formula; symmetry; case; experiment; theory; remark; computed band gap [eV]
tetragonal Sr4Bi2O; I4/mmm; -; -; HSE06; -; 1.44
orthorhombic Ba2CaO3; Immm; -; -; DD-r²SCANH; -; 4.35
monoclinic Sn2HfGeN4; Cm; under uniaxial strain of +2% in the [010] direction; -; HSE06; -; 1.88
orthorhombic ordered PbS0.25Se0.5Te0.25; Pmm2; -; -; LDA (VWN); -; 0.26
orthorhombic Na4CuI5; Immm; -; -; evGW0@r²SCAN; -; 3.56
orthorhombic ZrWSi; Ima2; -; -; PBEsol; -; 0.00
rhombohedral PbSnS2; R3m; -; PbSnS2 (Pnma): optical gap 1.05 eV; HSE06; -; 1.01
Sc2Au3Ag; P4mm; -; -; HSE06; -; 0.00
Nb3TiRh2; P4mm; on the lattice of Hf3TiRh2; -; r2SCAN; -; 0.00
orthorhombic Ga3AlPBi3; Pmm2; at the lattice parameters of Ga3AlPSb3; -; HSE06; -; 0.00
rhombohedral ordered SnS0.25Te0.75; R-3m; at the lattice parameters of Pb4STe3; -; HSE06; -; 0.30
tetragonal TiGaAl; P4/nmm; at the lattice parameters of HfGaAl; -; vdW-DF-cx; -; 0.00
tetragonal LaRu2GeSi; I4mm; -; -; HSE06; -; 0.00
Eu3Mg2Cu2P4; P-3m1; on the lattice of Ba3Mg2Cu2P4; -; HSE06; doubtful; 0.32
rhombohedral Cd2YPO6; R-3; -; -; QSGW; -; 4.58
TiNbSb; I4/mmm; -; -; WC; -; 0.00
tetragonal Sr2CuInO3Se; P4/nmm; at the lattice parameters of Sr2CuInO3S; unstrained Sr2CuInO3Se (P4/nmm): band gap 1.88 eV (powder, diffuse reflectance); r2SCAN; -; 1.21
TaCo2B2; I4/mmm; -1.5% biaxial strain in the (110) plane; -; PBEsol; -; 0.00
hexagonal ordered Ta0.5Nb0.5C; P-6m2; -; -; LDA; -; 0.00
orthorhombic WRuCoNi; Pmmm; biaxial ε∥ = +2%, (001) plane; -; WC; -; 0.00
orthorhombic TiNiGe; Pnma; uniaxial strain ∥ [010]: +2%, transverse dimensions constant; -; r2SCAN; -; 0.00
post-perovskite magnesium metagermanate; Cmcm; biaxial ε∥ = +1%, (100) plane; unstrained MgGeO3 (Pbca): optical gap 5.68 eV (polycrystal, 295 K, diffuse reflectance); LDA; -; 2.71
rhombohedral Ag2NiO2; R-3m; -; Ag2NiO2 (C2/m): band gap 0 eV (a metal, no gap); HISS; doubtful: it relaxed to a cell whose proportions differ from the given one's by over 8%; 0.00
Ca8Cd3Ag; P422; on the lattice of Ca8Zn3Ag; -; HSE06; -; 0.00